Relaxed structures from a DFT study of interstitial Ag in GeSe (Pnma)

They can include metastable forms and reference structures, such as a clean host or a free molecule. Learned potentials proposed many of the starting structures, and made any amorphous part.

A periodic cell (AgGe24Se24, net moment 1 μB), relaxed in r2SCAN+rVV10 with forces of up to 0.11 eV/Å left:
49
Lattice="0 -3.7969 -9.0978 0 -11.3908 0 -10.9665 0 -4.5489" pbc="T T T"
Se -9.209 -8.538 -11.614
Se -9.285 -12.359 -11.509
Se -9.338 -4.766 -11.517
Ge -6.725 -8.508 -10.919
Ge -6.873 -4.713 -10.879
Ge -6.847 -12.297 -10.838
Ge -1.343 -12.429 -9.561
Ge -1.31 -8.626 -9.568
Ge -1.328 -4.822 -9.576
Se -7.173 -10.359 -9.205
Se -7.113 -6.638 -9.207
Se -7.138 -2.852 -9.152
Se -3.881 -12.434 -9.126
Se -3.837 -8.606 -9.132
Se -3.842 -4.863 -9.113
Ag -10.414 -11.872 -8.957
Ge -9.61 -9.495 -9.003
Ge -9.53 -6.719 -8.501
Ge -9.522 -2.988 -8.354
Ge -4.365 -10.519 -7.508
Ge -4.322 -2.978 -7.48
Ge -4.217 -6.753 -7.426
Se -1.884 -10.502 -6.835
Se -1.726 -6.733 -6.762
Se -1.826 -2.959 -6.81
Se -9.199 -12.456 -6.694
Se -9.183 -8.494 -6.704
Se -9.085 -4.83 -6.743
Ge -6.74 -12.323 -6.261
Ge -6.701 -8.531 -6.215
Ge -6.615 -4.748 -6.15
Ge -1.675 -12.428 -5.266
Ge -1.429 -8.643 -5.126
Ge -1.318 -4.821 -5.095
Se -7.076 -10.449 -4.572
Se -6.998 -6.679 -4.489
Se -7.025 -2.832 -4.531
Se -3.942 -12.446 -4.413
Se -3.833 -8.647 -4.418
Se -3.756 -4.859 -4.415
Ge -9.548 -2.795 -4.238
Ge -9.586 -10.474 -4.109
Ge -9.522 -6.666 -4.139
Ge -4.109 -10.527 -2.701
Ge -4.054 -6.759 -2.716
Ge -4.07 -3.011 -2.706
Se -1.623 -10.519 -2.161
Se -1.568 -6.737 -2.166
Se -1.57 -2.932 -2.173

A periodic cell (AgGe24Se24, charge -1), relaxed in r2SCAN+rVV10 with forces of up to 0.16 eV/Å left:
49
Lattice="0 -3.7969 -9.0978 0 -11.3908 0 -10.9665 0 -4.5489" pbc="T T T"
Ge -9.611 -14.243 -13.029
Ge -9.633 -10.409 -13.045
Ge -10.027 -6.626 -13.015
Ge -6.876 -5.78 -11.575
Se -9.222 -12.259 -11.359
Se -9.376 -8.47 -11.38
Se -9.337 -4.819 -11.393
Ag -6.208 -14.81 -11.331
Ge -6.904 -8.187 -10.812
Ge -6.77 -12.093 -10.49
Ge -1.336 -12.279 -9.528
Ge -1.373 -8.552 -9.546
Ge -1.348 -4.757 -9.526
Se -3.866 -8.543 -9.054
Se -3.84 -12.364 -9.023
Se -3.851 -4.774 -9.044
Se -7.127 -2.684 -8.959
Se -7.132 -10.276 -8.772
Se -7.186 -6.594 -8.822
Ge -9.645 -10.322 -8.568
Ge -9.603 -2.746 -8.632
Ge -9.658 -6.576 -8.524
Ge -4.198 -10.465 -7.356
Ge -4.246 -6.671 -7.387
Ge -4.167 -2.881 -7.341
Se -9.488 -12.226 -6.914
Se -9.444 -4.642 -6.89
Se -1.679 -10.404 -6.798
Se -9.498 -8.467 -6.801
Se -1.637 -2.874 -6.796
Se -1.714 -6.623 -6.737
Ge -6.98 -12.1 -6.604
Ge -6.988 -8.332 -6.445
Ge -6.978 -4.642 -6.311
Ge -1.127 -12.326 -5.197
Ge -1.271 -8.517 -5.091
Ge -1.32 -4.733 -5.066
Se -7.546 -2.64 -4.841
Se -7.231 -10.347 -4.698
Se -7.214 -6.509 -4.61
Se -3.6 -12.349 -4.531
Se -3.764 -8.532 -4.51
Se -3.821 -4.744 -4.485
Ge -3.893 -10.451 -2.919
Ge -4.203 -6.656 -2.798
Ge -4.044 -2.814 -2.833
Se -1.559 -10.413 -2.113
Se -1.721 -6.641 -2.146
Se -1.631 -2.842 -2.138

A periodic cell (AgGe24Se24, charge -1), relaxed in r2SCAN+rVV10 with forces of up to 0.13 eV/Å left:
49
Lattice="0 -3.7969 -9.0978 0 -11.3908 0 -10.9665 0 -4.5489" pbc="T T T"
Ge -9.771 -10.427 -13.101
Se -9.23 -4.745 -11.554
Se -9.267 -12.351 -11.494
Se -9.315 -8.495 -11.484
Ge -6.769 -12.292 -10.879
Ge -6.804 -8.486 -10.891
Ge -6.721 -4.701 -10.835
Ge -1.339 -12.452 -9.642
Ge -1.374 -8.635 -9.593
Se -3.86 -12.492 -9.49
Se -3.794 -4.787 -9.423
Se -3.855 -8.678 -9.3
Se -7.155 -10.394 -9.218
Se -7.167 -6.597 -9.194
Se -7.129 -2.818 -9.189
Ge -9.666 -10.477 -8.685
Ge -9.674 -6.612 -8.687
Ge -9.625 -2.812 -8.678
Ge -4.202 -10.668 -7.77
Ge -4.041 -3.194 -7.432
Se -9.244 -12.317 -6.981
Se -9.415 -8.548 -7.001
Se -9.353 -4.727 -6.993
Se -1.745 -10.508 -6.912
Ag -4.69 -7.969 -6.886
Se -1.608 -6.558 -6.874
Se -1.564 -2.897 -6.901
Ge -4.06 -5.589 -6.645
Ge -6.737 -12.307 -6.379
Ge -6.906 -4.759 -6.371
Ge -7.046 -8.512 -6.274
Ge -0.855 -4.743 -5.29
Ge -1.304 -12.356 -5.232
Ge -1.323 -8.531 -5.243
Se -7.143 -10.426 -4.659
Se -7.311 -6.609 -4.656
Se -7.101 -2.837 -4.695
Se -3.718 -12.463 -4.55
Se -3.696 -8.626 -4.441
Se -3.327 -4.942 -4.306
Ge -9.63 -10.442 -4.115
Ge -9.598 -2.842 -4.128
Ge -3.958 -2.95 -2.859
Ge -3.959 -10.653 -2.708
Ge -3.963 -6.862 -2.54
Se -1.459 -10.504 -2.322
Se -1.465 -6.755 -2.208
Se -1.506 -2.939 -2.245
Ge -1.321 -1.013 -0.603

A periodic cell (AgGe24Se24, charge +1), relaxed in r2SCAN+rVV10 with forces of up to 0.12 eV/Å left:
49
Lattice="0 -3.7969 -9.0978 0 -11.3908 0 -10.9665 0 -4.5489" pbc="T T T"
Se -9.31 -8.494 -11.569
Se -9.428 -12.308 -11.456
Se -9.324 -4.719 -11.549
Ge -6.848 -8.473 -10.82
Ge -6.911 -4.637 -10.814
Ge -7.116 -12.298 -10.616
Ge -1.352 -12.309 -9.612
Ge -1.328 -4.695 -9.624
Ge -1.392 -8.543 -9.484
Se -7.235 -6.574 -9.184
Se -3.836 -4.729 -9.212
Se -3.839 -12.32 -9.08
Se -7.29 -10.353 -9.107
Se -7.386 -2.814 -9.078
Se -3.87 -8.622 -8.872
Ge -9.781 -10.413 -8.562
Ge -9.731 -6.564 -8.596
Ge -9.917 -2.835 -8.441
Ge -4.172 -2.876 -7.493
Ge -4.066 -10.555 -7.267
Se -1.578 -6.532 -6.954
Se -9.399 -12.288 -6.856
Se -9.399 -8.473 -6.949
Ge -4.088 -6.984 -6.913
Se -1.555 -10.537 -6.802
Se -9.332 -4.74 -6.843
Se -1.704 -2.801 -6.784
Ge -6.863 -12.331 -6.399
Ge -6.931 -8.466 -6.427
Ge -6.806 -4.695 -6.356
Ge -0.824 -8.495 -5.4
Ge -1.284 -4.701 -5.168
Ge -1.319 -12.355 -5.039
Se -7.277 -10.396 -4.789
Se -3.402 -8.4 -4.761
Se -7.164 -6.624 -4.671
Se -7.093 -2.794 -4.658
Se -3.746 -4.716 -4.575
Se -3.799 -12.408 -4.321
Ge -9.571 -2.805 -4.192
Ge -9.749 -10.404 -4.064
Ge -9.646 -6.63 -4.123
Ag -5.532 -9.001 -3.355
Ge -3.96 -6.65 -2.964
Ge -4.095 -2.99 -2.79
Ge -4.053 -10.887 -2.309
Se -1.625 -10.349 -2.285
Se -1.583 -6.584 -2.163
Se -1.635 -2.904 -2.111

A periodic cell (AgGe24Se24, charge -1), relaxed in r2SCAN+rVV10 with forces of up to 0.15 eV/Å left:
49
Lattice="0 -3.7969 -9.0978 0 -11.3908 0 -10.9665 0 -4.5489" pbc="T T T"
Se -9.375 -12.225 -11.481
Se -9.233 -8.433 -11.509
Se -9.312 -4.611 -11.521
Ge -6.753 -8.384 -10.811
Ge -6.887 -4.542 -10.761
Ge -7.028 -12.189 -10.648
Ge -1.476 -12.407 -9.677
Ge -1.439 -8.594 -9.625
Ge -1.252 -4.767 -9.541
Se -7.267 -10.275 -9.095
Se -7.217 -6.509 -9.134
Se -7.359 -2.713 -9.053
Se -3.88 -12.411 -9
Se -3.858 -8.588 -8.978
Se -3.696 -4.828 -8.84
Ge -9.791 -10.345 -8.552
Ge -9.738 -6.527 -8.592
Ge -9.882 -2.761 -8.483
Ge -4.084 -10.525 -7.312
Ge -4.064 -2.911 -7.24
Ge -4.029 -6.803 -7.039
Se -9.388 -12.241 -6.866
Se -9.425 -8.413 -6.909
Se -1.478 -6.718 -6.882
Se -9.369 -4.668 -6.857
Se -1.537 -2.881 -6.852
Se -1.561 -10.483 -6.845
Ge -6.909 -8.348 -6.469
Ge -6.847 -12.227 -6.386
Ge -6.829 -4.586 -6.343
Ge -1.197 -8.593 -5.175
Ge -1.273 -4.805 -5.182
Ge -1.324 -12.386 -5.146
Se -3.785 -12.462 -4.817
Se -7.257 -10.283 -4.807
Se -3.664 -8.516 -4.757
Se -7.126 -6.528 -4.679
Se -3.706 -4.803 -4.731
Se -7.116 -2.697 -4.634
Ge -9.713 -10.319 -4.088
Ge -9.602 -6.512 -4.105
Ge -9.595 -2.748 -4.098
Ge -4.076 -6.658 -3.098
Ag -5.4 -9.519 -3.047
Ge -4.111 -2.675 -2.788
Ge -4.133 -11.54 -2.377
Se -1.685 -6.684 -2.265
Se -1.738 -10.581 -2.197
Se -1.68 -2.854 -2.168

A periodic cell (AgGe24Se24, net moment 1 μB), relaxed in r2SCAN+rVV10:
49
Lattice="0 -3.7969 -9.0978 0 -11.3908 0 -10.9665 0 -4.5489" pbc="T T T"
Ge -9.806 -14.255 -13.085
Ge -9.776 -10.448 -13.103
Se -9.253 -8.515 -11.478
Se -9.275 -4.751 -11.471
Se -9.467 -12.344 -11.388
Ge -6.762 -8.537 -10.795
Ge -6.795 -4.67 -10.823
Ge -7.098 -12.278 -10.543
Ge -1.293 -12.353 -9.529
Ge -1.309 -8.511 -9.547
Ge -1.364 -4.798 -9.533
Se -7.157 -6.617 -9.178
Se -3.828 -12.36 -9.068
Se -3.806 -8.591 -9.056
Se -3.879 -4.789 -9.086
Se -7.29 -10.331 -9.016
Se -7.255 -2.855 -9.05
Ge -9.679 -6.588 -8.645
Ge -9.837 -10.427 -8.519
Ge -9.78 -2.857 -8.526
Ge -4.128 -10.479 -7.351
Ge -4.146 -6.708 -7.363
Ge -4.215 -2.879 -7.416
Se -9.394 -12.348 -6.885
Se -1.605 -10.469 -6.875
Se -9.452 -8.466 -6.944
Se -1.617 -6.611 -6.858
Se -9.306 -4.736 -6.883
Se -1.724 -2.885 -6.796
Ge -6.971 -8.492 -6.483
Ge -6.862 -12.318 -6.393
Ge -6.798 -4.698 -6.339
Ge -0.901 -8.514 -5.328
Ge -1.312 -12.346 -5.147
Ge -1.354 -4.75 -5.114
Se -7.351 -10.415 -4.785
Se -7.302 -6.617 -4.718
Se -7.09 -2.805 -4.655
Se -3.776 -12.355 -4.529
Se -3.792 -4.821 -4.486
Se -3.334 -8.567 -4.425
Ge -9.56 -2.841 -4.099
Ag -5.845 -8.596 -3.557
Ge -4.113 -2.881 -2.859
Ge -3.945 -10.501 -2.774
Ge -3.913 -6.699 -2.731
Se -1.65 -2.872 -2.184
Se -1.513 -10.492 -2.13
Se -1.47 -6.632 -2.108

A periodic cell (AgGe48Se48, charge +1), relaxed in r2SCAN+rVV10:
97
Lattice="-10.9665 0 9.0978 10.9665 0 9.0978 0 11.3908 9.0978" pbc="T T T"
Se -1.688 0.946 2.32
Ge -1.421 2.85 4.015
Se 3.741 0.909 4.649
Ge 1.213 0.906 5.192
Ge 1.218 4.796 5.186
Ge -4.123 0.963 6.315
Se -1.59 0.914 6.799
Se 1.575 2.852 6.834
Se -1.588 4.786 6.798
Se 1.575 6.68 6.86
Ge 4.12 2.851 7.425
Ge -0.983 2.852 8.369
Ge -1.366 6.657 8.553
Se -7.305 0.945 8.884
Se 3.835 0.95 9.104
Se -3.518 2.849 9.121
Se 7.051 2.846 9.139
Se 3.825 4.748 9.101
Se -3.862 6.627 9.127
Ge 1.319 8.562 9.634
Ge 1.34 0.947 9.681
Ge -9.782 0.951 9.679
Ge 1.328 4.752 9.691
Ag -5.906 2.813 10.178
Ge 6.779 0.944 10.843
Ge 6.781 4.75 10.842
Ge -3.957 4.753 10.85
Ge -4.149 8.525 10.836
Ge -3.948 0.936 10.854
Se 1.607 6.679 11.347
Se 1.579 10.464 11.345
Se 1.631 2.847 11.376
Se -9.525 2.852 11.413
Se -1.658 8.54 11.414
Se -1.511 0.935 11.481
Se -1.516 4.758 11.484
Ge 4.136 2.853 11.931
Ge -6.885 6.605 11.913
Ge 4.112 6.68 11.906
Ge 4.077 10.488 11.913
Ge -7.163 2.847 12.251
Ge -1.402 10.44 13.115
Ge -1.387 2.845 13.195
Ge -1.373 6.678 13.159
Se 3.83 0.93 13.614
Se 3.832 4.774 13.613
Se -7.155 8.503 13.6
Se 3.809 8.588 13.596
Se -3.904 2.848 13.681
Se 7.056 2.852 13.7
Se -7.22 4.787 13.744
Se -3.892 6.641 13.682
Se 7.072 6.646 13.699
Se -3.897 10.443 13.7
Ge 1.312 0.914 14.098
Ge 1.314 4.794 14.095
Ge 1.291 8.576 14.191
Ge -4.156 0.949 15.387
Ge -4.159 4.747 15.388
Ge 6.846 4.739 15.416
Ge -4.166 8.54 15.389
Ge 6.802 8.548 15.386
Se 1.478 2.857 15.762
Se 1.581 6.664 15.846
Se -1.671 0.947 15.967
Se -1.671 4.749 15.965
Se -1.664 8.533 15.963
Se 9.303 8.553 15.965
Se 1.576 10.412 15.964
Ge 3.936 2.848 16.245
Ge 4.076 6.697 16.38
Ge -6.895 10.389 16.372
Ge -6.876 6.646 16.499
Ge 4.096 10.44 16.501
Ge -1.369 10.43 17.649
Ge -1.418 2.849 17.666
Ge -1.409 6.644 17.67
Ge 9.559 10.443 17.67
Se 3.685 4.748 17.996
Se -3.904 6.65 18.24
Se 3.825 8.515 18.168
Se -7.144 8.574 18.163
Se 7.065 10.435 18.243
Se -3.866 10.465 18.219
Ge 1.321 8.531 18.735
Ge 1.209 4.75 18.766
Ge -4.151 8.562 19.926
Se 1.584 6.625 20.44
Se 1.613 10.416 20.445
Se -1.688 4.75 20.512
Se -1.658 8.546 20.506
Ge 4.116 10.412 21.011
Ge -1.402 6.648 22.206
Ge -1.372 10.404 22.254
Se -3.89 10.447 22.778
Ge 1.29 8.515 23.278
Se 1.577 10.422 24.937

A periodic cell (AgGe48Se48, charge -1), relaxed in r2SCAN+rVV10:
97
Lattice="-10.9665 0 9.0978 10.9665 0 9.0978 0 11.3908 9.0978" pbc="T T T"
Se -1.662 0.959 2.341
Ge -1.384 2.871 4.012
Se 3.847 0.888 4.538
Ge 1.377 4.759 5.031
Ge 1.377 0.892 5.102
Ge -4.184 1 6.31
Se 1.622 6.68 6.733
Se 1.589 2.861 6.752
Se -1.652 0.995 6.854
Se -1.619 4.793 6.872
Ge 4.075 2.882 7.332
Ge -1.374 2.871 8.565
Ge -1.313 6.664 8.576
Se 3.834 4.785 9.022
Se 3.789 1.071 9.093
Se 7.092 2.846 9.124
Se -3.878 2.891 9.111
Se -7.142 0.874 9.241
Se -3.799 6.672 9.232
Ge 1.274 0.982 9.633
Ge 1.329 4.781 9.557
Ge 1.306 8.594 9.585
Ge -9.6 0.905 9.702
Ge -4.194 0.971 10.781
Ge 6.809 0.962 10.845
Ge 6.832 4.759 10.809
Ge -4.15 4.743 10.872
Ge -4.129 8.585 10.914
Se 1.543 6.689 11.243
Se 1.549 2.899 11.287
Se -1.664 0.985 11.356
Se -1.644 4.76 11.433
Se 1.531 10.384 11.401
Se -9.419 2.787 11.456
Se -1.643 8.572 11.464
Ge 4.054 2.852 11.813
Ge 4.036 6.73 11.767
Ge -6.902 2.816 11.874
Ge -6.876 6.667 11.865
Ge 4.046 10.445 11.857
Ge -1.364 2.845 13.098
Ge -1.376 6.654 13.144
Ge -1.381 10.473 13.171
Se 3.681 4.823 13.384
Se 3.839 1.056 13.608
Se -7.103 4.753 13.578
Se 7.197 6.664 13.565
Se 3.838 8.51 13.574
Se -7.088 8.59 13.59
Se -3.873 2.845 13.696
Se 7.074 2.899 13.673
Se -3.876 6.657 13.704
Se -3.89 10.476 13.715
Ge 1.369 1.001 14.184
Ge 1.13 4.736 14.175
Ge 1.387 8.483 14.235
Ge 7.058 8.572 15.192
Ge 6.871 4.832 15.333
Ge -4.152 0.951 15.386
Ge -4.158 4.748 15.39
Ge -4.153 8.566 15.406
Se 1.577 2.901 15.894
Se 1.597 6.526 15.903
Se -1.638 8.554 15.946
Se 9.437 8.563 15.948
Se 1.593 10.389 15.946
Se -1.646 0.948 15.955
Se -1.653 4.744 15.96
Ge 3.996 5.609 16.04
Ge 4.064 3.087 16.421
Ge -6.862 6.682 16.418
Ag 5.176 7.717 16.544
Ge -6.855 10.539 16.547
Ge 4.067 10.476 16.61
Ge -1.356 6.655 17.648
Ge -1.365 10.473 17.636
Ge -1.358 2.843 17.661
Ge 9.605 10.478 17.676
Se -7.15 8.549 18.127
Se -3.872 6.657 18.203
Se -3.882 10.464 18.184
Se 7.098 10.447 18.259
Se 3.894 4.636 18.524
Se 3.815 8.78 18.483
Ge 1.414 4.707 18.824
Ge 1.342 8.588 18.785
Ge -4.161 8.563 19.889
Se -1.623 4.733 20.447
Se -1.634 8.573 20.432
Se 1.58 6.67 20.496
Se 1.543 10.534 20.494
Ge 4.089 10.493 20.973
Ge -1.271 6.655 22.098
Ge -1.313 10.477 22.123
Se -3.836 10.484 22.709
Ge 1.4 8.613 23.245
Se 1.626 10.501 24.974

A periodic cell (AgGe48Se48, net moment 1 μB), relaxed in r2SCAN+rVV10:
97
Lattice="-10.9665 0 9.0978 10.9665 0 9.0978 0 11.3908 9.0978" pbc="T T T"
Se -1.653 0.947 2.37
Ge -1.414 2.858 4.075
Se 3.758 0.919 4.65
Ge 1.25 0.926 5.205
Ge 1.28 4.749 5.183
Ge -4.107 0.93 6.343
Se -1.591 0.926 6.815
Se -1.558 4.805 6.79
Se 1.633 6.658 6.836
Se 1.611 2.845 6.867
Ge 4.137 2.845 7.414
Ge -1.294 2.86 8.497
Ge -1.304 6.66 8.543
Se -3.779 3.062 8.799
Se -7.262 0.94 8.905
Se 3.861 0.935 9.098
Se 3.856 4.745 9.114
Se -3.818 6.739 9.083
Se 7.111 2.843 9.171
Ge 1.354 0.936 9.647
Ge 1.341 8.546 9.631
Ge -9.739 0.942 9.667
Ge 1.342 4.748 9.656
Ag -5.422 2.101 10.521
Ge -4.081 4.758 10.672
Ge -4.109 8.552 10.842
Ge 6.827 0.95 10.867
Ge 6.835 4.751 10.857
Ge -4.024 0.117 11.16
Se 1.621 2.836 11.348
Se 1.62 6.665 11.341
Se 1.587 10.449 11.342
Se -1.62 0.879 11.388
Se -9.473 2.841 11.377
Se -1.616 4.699 11.364
Se -1.623 8.529 11.425
Ge 4.13 2.846 11.902
Ge -6.843 6.612 11.898
Ge 4.127 6.672 11.893
Ge 4.068 10.477 11.951
Ge -7.104 2.83 12.157
Ge -1.407 2.806 13.081
Ge -1.38 6.586 13.09
Ge -1.391 10.414 13.15
Se 3.855 0.933 13.602
Se 3.856 4.764 13.586
Se -7.118 8.504 13.598
Se 3.844 8.567 13.618
Se -3.873 2.811 13.724
Se 7.064 2.845 13.73
Se -7.156 4.762 13.692
Se -3.873 6.575 13.652
Se 7.104 6.701 13.678
Se -3.881 10.416 13.71
Ge 1.351 0.929 14.12
Ge 1.344 4.773 14.107
Ge 1.338 8.545 14.201
Ge -4.116 4.716 15.402
Ge 6.855 4.758 15.435
Ge -4.117 8.478 15.374
Ge -4.079 0.968 15.492
Ge 6.88 8.509 15.46
Se 1.574 2.861 15.8
Se 1.623 6.628 15.861
Se -1.604 8.464 15.893
Se -1.591 0.968 16.019
Se -1.616 4.705 15.95
Se 9.382 8.575 15.978
Se 1.604 10.401 15.956
Ge 4.044 2.858 16.333
Ge 4.122 6.634 16.447
Ge -6.864 10.395 16.387
Ge -6.822 6.636 16.508
Ge 4.118 10.422 16.498
Ge -1.363 6.601 17.64
Ge -1.35 10.374 17.589
Ge -1.35 2.863 17.708
Ge 9.613 10.453 17.708
Se -3.851 10.32 18.014
Se 3.832 4.71 18.112
Se -3.85 6.589 18.219
Se 3.853 8.51 18.181
Se -7.119 8.565 18.17
Se 7.109 10.457 18.254
Ge 1.339 4.748 18.728
Ge 1.343 8.516 18.738
Ge -4.1 8.576 19.899
Se 1.621 6.612 20.437
Se 1.628 10.415 20.437
Se -1.644 4.747 20.549
Se -1.61 8.558 20.493
Ge 4.133 10.415 21.005
Ge -1.39 6.663 22.227
Ge -1.258 10.415 22.213
Se -3.788 10.458 22.926
Ge 1.334 8.503 23.269
Se 1.611 10.418 24.933

A periodic cell (AgGe24Se24, charge +1), relaxed in r2SCAN+rVV10:
49
Lattice="0 -3.7969 -9.0978 0 -11.3908 0 -10.9665 0 -4.5489" pbc="T T T"
Ge -9.314 -10.42 -12.865
Se -9.296 -4.754 -11.552
Se -9.148 -12.373 -11.417
Se -9.098 -8.483 -11.394
Ge -6.793 -4.654 -10.932
Ge -6.649 -12.324 -10.756
Ge -6.56 -8.523 -10.776
Ge -1.576 -12.413 -9.589
Ge -1.576 -8.592 -9.59
Se -6.997 -6.568 -9.233
Se -7.194 -2.85 -9.17
Se -7.12 -10.442 -9.14
Se -3.989 -8.604 -8.959
Se -3.788 -4.812 -9.014
Se -3.978 -12.464 -8.94
Ge -9.467 -6.631 -8.831
Ge -9.645 -10.491 -8.73
Ge -9.708 -2.822 -8.658
Ge -4.173 -10.549 -7.258
Ge -4.16 -6.678 -7.315
Ge -4.092 -3.003 -7.253
Se -9.188 -8.536 -7.131
Se -9.191 -4.741 -7.068
Se -9.382 -12.33 -6.97
Se -1.652 -10.489 -6.775
Se -1.671 -6.716 -6.759
Se -1.587 -2.913 -6.74
Ge -6.891 -12.285 -6.395
Ge -6.703 -4.63 -6.377
Ge -6.732 -8.545 -6.342
Ag -10.603 -6.691 -5.842
Ge -1.316 -12.372 -5.09
Ge -1.402 -8.583 -5.055
Ge -1.345 -4.835 -5.049
Se -7.195 -10.421 -4.693
Se -7.004 -6.609 -4.669
Se -7.154 -2.796 -4.681
Se -3.901 -8.681 -4.598
Se -3.858 -4.789 -4.595
Se -3.797 -12.42 -4.548
Ge -9.661 -10.418 -4.089
Ge -9.603 -2.896 -4.099
Ge -4.599 -6.752 -3.071
Ge -4.192 -10.551 -2.865
Ge -4.184 -2.934 -2.895
Se -1.734 -10.482 -2.218
Se -2.112 -6.717 -2.158
Se -1.74 -2.926 -2.208
Ge -1.341 -1 -0.559

A periodic cell (AgGe48Se48, charge +1), relaxed in r2SCAN+rVV10:
97
Lattice="-10.9665 0 9.0978 10.9665 0 9.0978 0 11.3908 9.0978" pbc="T T T"
Se -1.562 0.938 2.33
Ge -1.29 2.841 4.029
Se 3.888 0.93 4.54
Ge 1.379 0.93 5.102
Ge 1.36 4.757 5.121
Ge -4.074 0.948 6.292
Se 1.656 2.835 6.811
Se 1.653 6.679 6.809
Se -1.575 0.954 6.886
Se -1.561 4.746 6.886
Ge 4.179 2.819 7.289
Ge -1.353 2.86 8.604
Ge -1.359 6.626 8.614
Se 3.92 0.937 9.036
Se 4.017 4.757 8.964
Se -7.05 0.935 9.146
Se -3.891 2.801 9.081
Se -3.896 6.682 9.082
Se 7.152 2.846 9.157
Ge 1.549 4.761 9.428
Ge 1.418 0.892 9.555
Ge 1.414 8.626 9.563
Ge -9.573 0.968 9.684
Ge -4.509 4.736 10.647
Ge -4.108 0.935 10.849
Ge -4.108 8.549 10.85
Ge 6.902 0.95 10.868
Ge 6.918 4.745 10.866
Se 1.799 2.847 11.171
Se 1.806 6.668 11.175
Se -1.606 0.972 11.418
Se -9.31 2.853 11.398
Se -1.973 4.741 11.43
Se -1.604 8.513 11.414
Se 1.66 10.438 11.356
Ge 4.275 2.863 11.937
Ge 4.28 6.661 11.947
Ge 4.171 10.44 11.919
Ge -6.804 2.856 11.975
Ge -6.811 6.662 11.974
Ag 0.427 4.759 12.451
Ge -1.326 10.417 13.124
Ge -1.521 2.834 13.154
Ge -1.529 6.649 13.154
Se 3.912 0.987 13.617
Se 3.916 8.535 13.625
Se -7.08 8.588 13.636
Se 7.173 2.846 13.693
Se -7.096 4.756 13.671
Se 4.059 4.755 13.684
Se 7.175 6.644 13.703
Se -3.825 10.436 13.692
Se -3.965 2.829 13.781
Se -3.971 6.659 13.781
Ge 1.412 1.006 14.19
Ge 1.415 8.511 14.194
Ge 1.696 4.753 14.523
Ge 6.914 4.74 15.399
Ge 6.895 8.539 15.403
Ge -4.103 0.907 15.462
Ge -4.088 4.74 15.495
Ge -4.103 8.585 15.454
Se 1.673 10.408 15.887
Se -1.579 0.954 15.978
Se 1.738 2.817 16.027
Se -1.564 4.749 15.964
Se 1.736 6.691 16.025
Se -1.578 8.536 15.969
Se 9.393 8.535 15.994
Ge -6.788 6.699 16.386
Ge 4.199 10.42 16.464
Ge -6.771 10.49 16.463
Ge 4.272 2.811 16.558
Ge 4.274 6.702 16.56
Ge -1.322 2.853 17.683
Ge -1.321 6.644 17.68
Ge -1.319 10.44 17.677
Ge 9.648 10.438 17.686
Se -7.05 8.579 18.132
Se 3.915 4.754 18.21
Se 3.919 8.578 18.245
Se -3.814 6.646 18.255
Se -3.823 10.432 18.256
Se 7.143 10.448 18.257
Ge 1.368 4.753 18.82
Ge 1.397 8.543 18.783
Ge -4.063 8.539 19.966
Se -1.545 4.749 20.521
Se 1.654 6.652 20.497
Se -1.562 8.556 20.529
Se 1.653 10.469 20.452
Ge 4.166 10.47 21.01
Ge -1.289 6.653 22.227
Ge -1.329 10.462 22.227
Se -3.826 10.444 22.805
Ge 1.378 8.587 23.292
Se 1.671 10.498 24.982

A periodic cell (AgGe24Se24, charge +1), relaxed in r2SCAN+rVV10:
49
Lattice="0 -3.7969 -9.0978 0 -11.3908 0 -10.9665 0 -4.5489" pbc="T T T"
Ge -9.806 -14.176 -12.98
Ge -9.779 -10.532 -13.002
Se -9.195 -12.347 -11.358
Se -9.266 -8.541 -11.438
Se -9.257 -4.726 -11.418
Ge -6.765 -8.52 -10.821
Ge -6.762 -4.667 -10.836
Ge -6.417 -12.289 -10.228
Ge -1.286 -12.354 -9.568
Ge -1.288 -8.524 -9.552
Ge -1.334 -4.787 -9.525
Se -7.148 -6.609 -9.196
Se -3.789 -8.595 -9.051
Se -3.881 -12.369 -9.016
Se -7.167 -10.302 -8.982
Se -3.835 -4.784 -9.044
Se -7.153 -2.894 -8.988
Ge -9.668 -6.58 -8.668
Ge -9.7 -10.479 -8.635
Ge -9.718 -2.824 -8.606
Ge -4.148 -6.717 -7.363
Ge -4.149 -10.442 -7.315
Ge -4.208 -2.927 -7.349
Se -9.455 -8.512 -7.016
Se -9.382 -12.344 -6.926
Se -1.633 -10.486 -6.856
Se -9.338 -4.721 -6.934
Se -1.627 -6.615 -6.844
Se -1.695 -2.87 -6.791
Ge -7.009 -8.49 -6.477
Ge -6.897 -12.337 -6.367
Ge -6.851 -4.679 -6.347
Ge -0.988 -8.538 -5.3
Ge -1.227 -12.354 -5.151
Ge -1.31 -4.744 -5.116
Se -7.385 -10.423 -4.791
Se -7.367 -6.609 -4.748
Se -7.161 -2.809 -4.649
Se -3.699 -12.364 -4.481
Se -3.431 -8.561 -4.466
Se -3.763 -4.803 -4.458
Ge -9.614 -2.835 -4.02
Ag -5.985 -8.56 -3.561
Ge -3.936 -10.486 -2.818
Ge -3.908 -6.685 -2.772
Ge -4.099 -2.877 -2.811
Se -1.642 -2.861 -2.16
Se -1.539 -10.465 -2.128
Se -1.489 -6.653 -2.129
